DFT results

optB88-vdW run on tetragonal Mg2GaVP4 (space group I-4, No. 82), +2% equibiaxial strain in (100) finished: V/N = 23 A^3/atom
MACE-MPA-0 (machine-learned potential) run on hexagonal Pd2Ge (space group P6_3/mmc, No. 194) finished: V/N = 15 A^3/atom
PET-OMAD-S (machine-learned potential) run on TiTaSiGe (space group Pmmm) finished: V/N = 15 A^3/atom
PBEsol run on MoMnB4 (space group Pmmm) finished: V/N = 8 A^3/atom
GFN1-xTB (tight binding) run on InGaAlAs3 (space group Pmm2) finished: V/N = 24 A^3/atom
vdW-DF-C09 run on Au8In3Bi (space group P-6m2) finished: V/N = 20 A^3/atom
optB88-vdW run on HgPdSi2 (space group Cmcm) finished: V/N = 18 A^3/atom
MACE-MPA-0 (machine-learned potential) run on tetragonal AuGaBi2 (space group P4/mmm, No. 123) finished: V/N = 25 A^3/atom
RPBE run on cubic AuInSn (space group F-43m, No. 216) finished: V/N = 26 A^3/atom
Stillinger-Weber (force field) run on HgZn3S3Se (space group P3m1) finished: V/N = 22 A^3/atom
PET-OMAD-S (machine-learned potential) run on orthorhombic CsPbI2Br (space group Pmmm, No. 47), optimization started from an orthorhombic Pmmm cell finished: V/N = 44 A^3/atom [experiment: CsPbI2Br (P21/m): volume 48.16 Å³/atom (295 K, diffraction)]
PBE run on anatase TiO2 (space group I41/amd), +1% biaxial strain in the (001) plane finished: V/N = 12 A^3/atom [experiment: unstrained TiO2 (I41/amd): volume 11.35 Å³/atom (298 K, diffraction)]
PBE run on SnSiO4 (space group C2), +2% uniaxial strain along [100] finished: V/N = 19 A^3/atom
LDA run on In5AlAs6 (space group P3m1), -2.25% biaxial strain in the (0001) plane finished: V/N = 26 A^3/atom
PBE+D3(BJ) run on W2MoReSe8 (space group P3m1) finished: V/N = 20 A^3/atom
PBEsol run on wurtzite InN (space group P63mc), +0.5% biaxial strain in the (11-20) plane finished: V/N = 16 A^3/atom [experiment: unstrained InN (P63mc): volume 15.39 Å³/atom (diffraction)]
rev-vdW-DF2 run on Bi2Pd (space group I4/mmm) finished: V/N = 25 A^3/atom [experiment: volume 24.46 Å³/atom (diffraction)]
PBE run on rhombohedral In2TeS (space group R-3m, No. 166), at 1 GPa finished: V/N = 26 A^3/atom
PBE run on trigonal Cs4BiTaBr12 (space group P-3m1, No. 164) finished: V/N = 43 A^3/atom
PBE run on trigonal Y2GaScAs4 (space group P3m1, No. 156), at 3 GPa finished: V/N = 27 A^3/atom
PBE run on CuPt-ordered GaAlAs2 (space group R3m) finished: V/N = 24 A^3/atom
MACE-MPA-0 (machine-learned potential) run on monoclinic In4GaAlAs6 (space group Cm, No. 8), at 4 GPa finished: V/N = 26 A^3/atom
PET-OMat-S (machine-learned potential) run on monoclinic Co2Ni2SiGe (space group Pm, No. 6) finished: V/N = 11 A^3/atom
PET-OMat-S (machine-learned potential) run on trigonal SnSi3 (space group P-3m1, No. 164), -0.5% equibiaxial strain in (10-10) finished: V/N = 24 A^3/atom